trigonal manganese disulfide (P-3m1, trigonal), under biaxial strain of +3.6% in the (0001) plane
functional: HSE12s
largest spin moment on one atom: 3.875 μB
measured: unstrained MnS2 (pyrite, Pa-3): ordered moment = 5 μB (for Mn)

monoclinic H<sub>8</sub>Ni<sub>3</sub>P<sub>2</sub>O<sub>12</sub> (P2<sub>1</sub>/c, monoclinic)
functional: TPSSh
largest spin moment on one atom: 1.720 μB

orthorhombic neodymium gallate
functional: LAK
largest spin moment on one atom: 2.731 μB
measured: ordered moment = 1.1 μB (for Nd, roughly, below about 1 K, by neutron diffraction, on a powder)

monoclinic NiCuBaF<sub>6</sub> (C2, monoclinic)
functional: PBEsol+U
remark: doubtful: the run may have ended in a false, metastable or unconverged electronic or spin state
largest spin moment on one atom: 1.788 μB

monoclinic NbTaFeO<sub>6</sub> (Cm, monoclinic), parallel (FM) spin order
functional: GGA-PBEsol
largest spin moment on one atom: 3.539 μB

LiFeF6 (R-3)
functional: RS-DDH
largest spin moment on one atom: 2.876 μB

NiTaF6 (C2/m)
functional: DFT-LDA
largest spin moment on one atom: 1.006 μB

orthorhombic HgCr<sub>2</sub>N (Pmmn, orthorhombic)
functional: GGA-PBEsol
remark: doubtful
largest spin moment on one atom: 2.090 μB

monoclinic TiCaBr<sub>5</sub> (C2/c, monoclinic)
functional: vdW-DF2
largest spin moment on one atom: 0.940 μB

NiGe2F6 (C2/m)
functional: MS1
largest spin moment on one atom: 1.779 μB

cubic nickel orthosilicate (Fd-3m, cubic)
functional: DD-RSH-CAM
largest spin moment on one atom: 1.806 μB
measured: Ni2SiO4 (Pnma): ordered moment = 2.08 μB (for Ni, the larger of two sites' moments, at 2 K, by neutron diffraction, on a powder)

orthorhombic CuZn<sub>5</sub>SiO<sub>8</sub> (Immm, orthorhombic)
functional: TM
largest spin moment on one atom: 0.598 μB